DFT-PBEsol gives TiHfW2O8 in Pmmm, No. 47 a V/N of 11.3 Å³ per atom.
In experiments on HfO2 (P21/c), the volume is 11.53 Å³/atom (diffraction). DFT-PBE predicts that t-hafnium(IV) oxide has a V/N of 11.4 Å³ per atom.
DFT-PBEsol gives InAlPAs in P3m1 a V/N of 24.1 Å³ per atom.
PET-OMat-S+D3(BJ) (machine-learned potential) gives ordered In0.75Ga0.25N in P-43m, No. 215 a V/N of 14.6 Å³ per atom.
rigid-ion Morse (force field) predicts that SnSi2O6 in C2 has a V/N of 14.8 Å³ per atom.
DFT-PBE gives CsTlAgTiF6 in F-43m (remark: doubtful) a V/N of 18.3 Å³ per atom.
PET-MAD-S 1.6 (machine-learned potential) predicts that ordered ZnSe0.5Te0.5 in P3m1, No. 156 has a V/N of 25.6 Å³ per atom.
MACE-MPA-0 (machine-learned potential) predicts that AlYScN3 in P3m1, No. 156 has a V/N of 11.6 Å³ per atom.
DFT-PBEsol gives VTiSi4 in F222, No. 22 a V/N of 13.1 Å³ per atom.
PET-OMat-S (machine-learned potential) predicts that WNbV2O8 in Imm2, No. 44 (remark: doubtful: it relaxed to a cell whose proportions differ from the given one's by over 8%) has a V/N of 11.6 Å³ per atom.
Experiment gives Tl2SnCl6 (Fm-3m) a volume of 27.53 Å³/atom (diffraction). DFT-PBEsol gives Tl2SnCl6 in I4/mmm a V/N of 26.8 Å³ per atom.
When InN (P63mc) is measured, the volume is 15.39 Å³/atom (diffraction). DFT-PBE gives zinc-blende indium mononitride a V/N of 16.1 Å³ per atom.